When tetragonal CoGe3 (space group P42/mnm) is calculated with DFT-PBE, the average volume per atom is 17.4 Å³ per atom.
When orthorhombic PdSrBaO3 (space group Imm2) (under 3 GPa pressure) is calculated with PET-OMat-S (machine-learned potential), the average volume per atom is 16.3 Å³ per atom.
When trigonal ordered Cd0.5Zn0.5Te (space group P3m1) (-0.8% biaxial strain parallel to (0001)) is calculated with PET-OMat-S (machine-learned potential), the average volume per atom is 32.5 Å³ per atom.
When cubic GeCO4 (space group F-43m) is calculated with DFT-PBE, the average volume per atom is 15.5 Å³ per atom.
When ZnTe (space group F-43m) is calculated with DFT-PBEsol, the average volume per atom is 27.9 Å³ per atom. When it is measured, the volume is 28.22 Å³/atom (diffraction).
When rhombohedral PbCdSSe (space group R3m) is calculated with DFT-PBEsol, the average volume per atom is 23.9 Å³ per atom.
We ran DFT-PBE on monoclinic Co4B3 (space group C2/c) (+1.5% biaxial strain parallel to (100)) and found that its average volume per atom is 8.5 Å³ per atom.
When tetragonal MnO (manganese monoxide) (space group I-4m2) (-1.5% biaxial strain parallel to (001)) is calculated with DFT (LDA), the average volume per atom is 11.2 Å³ per atom. In experiments on unstrained MnO (Fm-3m), the volume is 10.99 Å³/atom (diffraction).
We ran PET-OMAD-S (machine-learned potential) on rhombohedral Ni3CoSi4 (space group R3) (-1.5% biaxial strain parallel to (0001)) and found that its average volume per atom is 10.8 Å³ per atom.
We ran RPBE on monoclinic ordered Mg0.75Zn0.25O (space group C2/m) (C2/m site ordering, fraction of unlike pairs = 46%) and found that its average volume per atom is 10.2 Å³ per atom.
We ran DFT (LDA) on HgZnS2 (space group P63mc) and found that its average volume per atom is 21.9 Å³ per atom.
We ran DFT-PBEsol on tetragonal TaTiPb2O6 (space group I4/m) and found that its average volume per atom is 12.6 Å³ per atom.
When SnCdSe2 (space group P4/mmm) is calculated with MS2, the average volume per atom is 24.5 Å³ per atom.
We ran DFT (LDA) on orthorhombic Ta3N5 (tantalum(V) nitride) (space group Imm2) (-1.5% biaxial strain parallel to (001)) and found that its average volume per atom is 10.9 Å³ per atom. Experimentally, unstrained Ta3N5 (Cmcm) has a volume of 12.73 Å³/atom (diffraction).
When Al4GaP4Sb (space group Cm) (-3% biaxial strain in the (001) plane) is calculated with GFN1-xTB (tight binding), the average volume per atom is 21.5 Å³ per atom.
We ran DFT-PBE on Cd4Mg3SeTe6 (space group R3m) and found that its average volume per atom is 34.6 Å³ per atom.
When cubic AgLaO3 (space group Pm-3m) (under 15 GPa pressure) is calculated with DFT-r2SCAN, the average volume per atom is 12.4 Å³ per atom.
We ran PET-OMat-S (machine-learned potential) on cubic Rh3NdC (space group Pm-3m) (+0.75% biaxial strain parallel to (001)) and found that its average volume per atom is 15.2 Å³ per atom.
We ran PET-OMAD-S (machine-learned potential) on trigonal HgCdSeTe (space group P3m1) (uniaxial strain ∥ [0001]: -0.5%) and found that its average volume per atom is 31.3 Å³ per atom.
When NaLiBa6N2 (space group P-6m2) (+1% biaxial strain in the (0001) plane) is calculated with DFT-PBEsol, the average volume per atom is 41.2 Å³ per atom.
We ran DFT-PBE on tetragonal Al2MoTi (space group P4/mmm) and found that its average volume per atom is 15.8 Å³ per atom.
When monoclinic Zn3CdMg2O6 (space group Cm) (uniaxial strain ∥ [001]: -1.5%) is calculated with DFT-r2SCAN, the average volume per atom is 12.4 Å³ per atom.
When orthorhombic AlB2N3 (space group Amm2) (under 2 GPa pressure) is calculated with rev-vdW-DF2, the average volume per atom is 9.7 Å³ per atom.
When OII-hafnium dioxide (-2.25% biaxial strain parallel to (100)) is calculated with PET-MAD-S 1.6 (machine-learned potential), the average volume per atom is 9.6 Å³ per atom. Experiment gives unstrained HfO2 (P21/c) a volume of 11.53 Å³/atom (diffraction).